First-principles data

## Fe$_{2}$GaO$_{4}$ in Imma, under biaxial strain of -0.5% in the (100) plane
PBEsol results
net magnetic moment μ: 0.08 Bohr magnetons per atom
lab value: unstrained Fe2GaO4 (spinel, Fd-3m): saturation moment per atom = 0.679 μB (quenched)

## LiAgSbNbO$_{6}$ in R3
PBE results
mean atomic volume: 11.7 Å³ per atom

## ordered ZnSe$_{0.5}$Te$_{0.5}$ in R3m, under biaxial strain of -2.4% in the (0001) plane
PET-MAD-S 1.6 (machine-learned potential) results
E$_{strained}$ − E$_{unstrained}$: 10.37 meV atom⁻¹
mean in-plane normal stress in the tension-positive convention: -2.829 GPa

## HfTi$_{2}$SiO$_{8}$ in Pmm2, constrained to the HfTi$_{2}$GeO$_{8}$ lattice
PBEsol results
mean nearest-neighbour (NN) spacing: 1.902 angstrom
average nearest-neighbor distance at the 6-coordinate Si site: 1.861 angstrom

## Mg3CdS4 in P-43m
LDA results
electron effective mass: 0.22 m_e

## ZrN in P$\bar{6}$m2
PET-OMAD-S (machine-learned potential) results
bulk modulus B: 223 GPa
lab value: ZrN (Fm-3m): bulk modulus = 248 GPa

## KLaTi$_{2}$O$_{6}$ in P4/mmm
PET-OMat-S+D3(BJ) (machine-learned potential) results
mean atomic volume: 12.0 Å³ per atom

## TaCoSi$_{2}$ in Pmmm
PET-OMat-S (machine-learned potential) results
enthalpy of formation: -0.22 eV/atom

## NiCu in P$\bar{6}$m2
PBE results
mean atomic volume: 11.4 Å³ per atom

## delta′-NbN, +2.4% uniaxial deformation along [0001]
PBE results
mean atomic volume: 11.0 Å³ per atom
lab value: unstrained NbN (P63/mmc): volume = 10.55 Å³/atom (diffraction)

## CaAl$_{2}$HfO$_{6}$ in R32
MACE-MPA-0 (machine-learned potential) results
mean atomic volume: 10.1 Å³ per atom

## ordered AlAs$_{0.25}$Sb$_{0.75}$ in P$\bar{4}$m2
PET-MAD-S 1.6 (machine-learned potential) results
mean atomic volume: 27.8 Å³ per atom

## Hf$_{2}$TaC$_{3}$ in P$\bar{3}$m1
MS2 results
electronic DOS in a window of about ±0.2 eV centered on the Fermi energy: 0.220 states/eV per atom

## Ba2HgZnO4 in P2, +3% biaxial strain in the (100) plane
PBE results
mean atomic volume: 19.6 Å³ per atom

## Rb$_{2}$PtS$_{2}$ in Immm, -3.6% uniaxial deformation along [100]
PBE results
remark: without LO-TO splitting
maximum zone-center phonon frequency (no LO-TO splitting): 337 cm⁻¹

## LaMn2Si2 in I4/mmm, +1.5% uniaxial strain along [110]
PBE results
net magnetic moment μ: 0.72 Bohr magnetons per atom
lab value: unstrained LaMn2Si2 (ThCr2Si2 type, I4/mmm): saturation moment per atom = 0.616 μB (powder, 4.2 K, at 20 kOe, Faraday method)

## CdI2-type MgI2 in P-3m1
PBE+D3(BJ) results
cell parameter a: 4.123 angstrom
lattice parameter c: 6.830 angstrom
density ρ: 4.593 g/cm3
mean nearest-neighbour (NN) spacing: 2.912 angstrom
lab value: a = 4.14, c = 6.9 Å (CdI2 type), density = 4.43 g/cm³ (hexagonal)

## ordered Ge$_{0.125}$Si$_{0.875}$ in P$\bar{4}$3m, under biaxial strain of -1.2% in the (001) plane
GFN1-xTB (tight binding) results
lowest zone-center optical phonon frequency (negative if imaginary): 95.19 cm⁻¹

## Li$_{6}$CSe in P$\bar{6}$m2
PBEsol results
cell parameter a: 4.075 angstrom
density ρ: 2.074 g/cm3
mean nearest-neighbour (NN) spacing: 2.193 angstrom

## ZnGeCl$_{6}$, two-dimensional (2D) nanosheet
PBEsol results
IP: 7.64 eV

## Ca$_{2}$CuO$_{2}$Cl$_{2}$ in I4/mmm
LDA results
electronic DOS in a window of about ±0.2 eV centered on the Fermi energy: 0.127 states/eV per atom

## ordered TaS$_{0.75}$Se$_{1.25}$ in Pm, under biaxial strain of +1% in the (001) plane
PBE+D3(BJ) results
cell parameter a: 5.910 angstrom
lattice constant b: 3.410 angstrom
lattice parameter c: 12.48 angstrom
density ρ: 8.021 g/cm3
mean nearest-neighbour (NN) spacing: 2.523 angstrom
shortest S–neighbor distance in the first coordination shell: 2.458 angstrom

## Ba$_{2}$OCl$_{2}$ in Cmmm
MACE-MPA-0+D3(BJ) (machine-learned potential) results
mean atomic volume: 28.5 Å³ per atom

## ordered AlP$_{0.875}$As$_{0.125}$ in R3m, under biaxial strain of -0.75% in the (0001) plane
PBE results
hole eff. mass (directional harmonic avg.): 0.400 m_e
E$_{strained}$ − E$_{unstrained}$: 1.403 meV atom⁻¹
mean in-plane normal stress in the tension-positive convention: -1.381 GPa